First-principles data

[DFT (PBEsol)] BeCaO2 in I-42d, compare: mixture: V_PBEsol = 10.02 Å3/atom, E_form at the PBEsol level = -2.755 eV/atom
[band alignment in G0W0 (on r2SCAN's bands)] Mo2V2O11(1-10) slab in P-1: G₀W₀ ionisation potential (IP) = 8.81 eV, EA (G0W0, most stable surface) = 6.04 eV
[HSE (25% exact exchange, 33% in cubic BN) defect energies in mass action] BAs grown in a hydrogen ambient (10^−3 bar, 900 °C, anion share 0) with Be at a doping level of 10^18.5 cm⁻³ and given a post-growth anneal at 575 °C (remark: an upper limit): log10 of the compensating charge concentration in cm⁻³ = 12
[DFT (r2SCAN)] BaPd2Ga2 in I4/mmm: E_f = -0.70 eV/atom
[r2SCAN+rVV10] IrB (iridium monoboride) in P-6m2, (10-10) slab: surface energy per unit area = 2.37 J m⁻²
[r2SCAN+rVV10] AuPt4Y4Sr in Cmcm: E_f = -1.17 eV/atom
[HSE06+D3] SnI2 (stannous iodide) in P-3m1: atomic volume = 38.7 Å3/atom
[DFT (r2SCAN)] RhMn2Ge2 in P-6m2: atomic volume = 16.3 Å3/atom
[DFT (r2SCAN)] BaSrMgSi2 in Amm2, (001) surface: surface energy per unit area = 0.25 J m⁻²
[VASP (PBEsol)] WSe2:P ([P] = 10^17.5 cm⁻³, growth temperature 1025 °C, anion share 0.5): log10 of the free hole concentration p in cm⁻³ = 17.12, acceptor transition level relative to the VBM = 0.129 eV, supersaturation Δμ = -0.577 eV
[hybrid DFT (HSE06)] Hg2NBr (bromide of Millon's base) in P63/mmc: theoretical smallest valence-to-conduction band separation at the same k-point = 2.47 eV
[our DFT code (LDA)] Pt/AlP(3 ML)/Si(110): electron SBH = 0.943 eV, log₁₀ of the areal density of midgap states = 13.44 per eV and cm², work of separation = 2.23 J m⁻²
[DFT (r2SCAN)] Ni4MgAs2 in P42/mnm: magnetization M = 0.00 Bohr magnetons per atom
[hybrid DFT (HSE06)] cubic BaBiO3 in Fm-3m: theoretical bandgap energy = 0.38 eV
[PET-MAD] RhTcNb2As2(210) slab in P21/m: ΔE_ads of undissociated N2 (relaxed and computed with an ML potential) = -1.25 eV
[our DFT code (r2SCAN)] MoS2–WS2 alloy (20% WS2) doped with Nb to 10^17.5 cm⁻³ and grown at 1025 °C at anion share 0.7 (remark: in holes, at the solubility limit): log₁₀(doping limit/cm⁻³) = 20.77
[DFT (r2SCAN)] B2 HfRu in Pm-3m: E_f = -0.88 eV/atom [experimental value: formation enthalpy = -183.6 kJ/mol, or -0.9514 eV/atom (calorimetry)]
[DFT (r2SCAN)] ZnNa2GeO4 in Pc: atomic volume = 13.2 Å3/atom [experimental value: volume = 13.26 Å³/atom (diffraction)]
[r2SCAN+rVV10] CdBr(10-13) slab in P-3m1 (remark: perhaps lowered by a distortion): surface energy per unit area = 0.25 J m⁻²
[DFT (r2SCAN)] Y2Pt2O7 in Fd-3m: E_f = -2.25 eV/atom
[DFT (r2SCAN)] LiInSe2 (lithium selenoindate) in R-3m: atomic volume = 21.7 Å3/atom
[VASP (PBEsol with hybrid band edges)] BP:Be ([Be] = 10^19.2 cm⁻³, growth temperature 1100 °C, anion share 0.5) (remark: in holes, at the solubility limit): log₁₀(doping limit/cm⁻³) = 18.64
[DFT (r2SCAN)] Ni3Mg2Tb2Ca in Cm: atomic volume = 21.7 Å3/atom
[DFT (r2SCAN)] YSb2O4Cl in P4/mmm: E_f = -2.20 eV/atom
[HSE06 with spin-orbit coupling] CuAgO2 in C2/m: theoretical bandgap energy = 0.82 eV
[RPBE] Sn2Pd(111) slab in Fm-3m: DFT-RPBE adsorption energy E_ads of C = 4.48 eV, RPBE adsorption energy of CH3 = 0.85 eV, relative adsorption energy E_ad(C) − E_ad(CH3) at the RPBE level = 3.63 eV
[r2SCAN+rVV10] TlBiAs2O8 in Pm: atomic volume = 13.6 Å3/atom
[r2SCAN+rVV10] Pb2BrF3 in P-3m1: atomic volume = 18.9 Å3/atom
[DFT (r2SCAN)] L21 InAu2U: atomic volume = 21.9 Å3/atom [experimental value: volume = 21.15 Å³/atom (diffraction)]
[DFT (r2SCAN)] Er2(C2O4)(HPO3)2·4H2O in P-1 (remark: 4f moments left out): magnetization M = 0.00 Bohr magnetons per atom
[HSE06+D3] InOI in Pmmn: theoretical smallest valence-to-conduction band separation at the same k-point = 2.50 eV, volumetric mass density = 6.13 g cm⁻³, decomposition energy ΔE_d (compound minus competing phases) = 34 meV per atom
[DFT (PBEsol)] NaGaO2 (sodium metagallate) in R-3m: shallow-donor binding energy in the hydrogenic effective-mass approximation = 47.70 meV, hydrogenic donor radius = 14.2 Å, ε_static (point-charge screening) = 10.6